Calculated properties

- Ag1 Au1 In1 Zn1 (#216): HSE06 B$_0$ 93 GPa
- Na1 Nb3 O10 Sr2 (#123): HSE06 calculated minimum direct energy gap 3.359 eV
- MgSn2S2Se (I4/mmm): PET-OMAD-S (machine-learned potential) (remark: doubtful: the cell is unstable against strain in DFT) elastic stiffness coefficient c$_{11}$ 91.99 GPa, elastic stiffness coefficient c$_{12}$ 55.88 GPa, elastic stiffness coefficient c$_{13}$ 21.75 GPa, elastic stiffness coefficient c$_{33}$ 97.44 GPa, elastic stiffness coefficient c$_{44}$ -31.88 GPa
- B1 V1 (#62): PBEsol (remark: without LO-TO splitting) ω$_{max}$(Γ) 801 cm^-1
- 3R-MoSSe (#160): GFN1-xTB (tight binding) (remark: doubtful: it relaxed to a cell whose proportions differ from the given one's by over 8%) calculated E$_{gap}$ 1.05 eV [measured: MoSSe (Janus 1H monolayer, P3m1): optical gap = 1.75 eV (monolayer, 77 K, photoluminescence)]
- ordered Cd$_{0.75}$Zn$_{0.25}$O (#6): r2SCAN d$_{min}$(O–first shell) 1.957 Å, longest center-to-vertex distance in the O coordination polyhedron 2.230 Å
- Mg2 N2 Sr1 (#164), ε_[1-100] = +0.75%, uniaxial: AM05 E$_{strain}$ 0.380 meV per atom, applied uniaxial stress (σ > 0 for tension) 1.230 GPa
- Br6 Ni1 Pt1 (#148): r2SCAN (remark: not the ground state) electron effective mass m* 1.30 m_e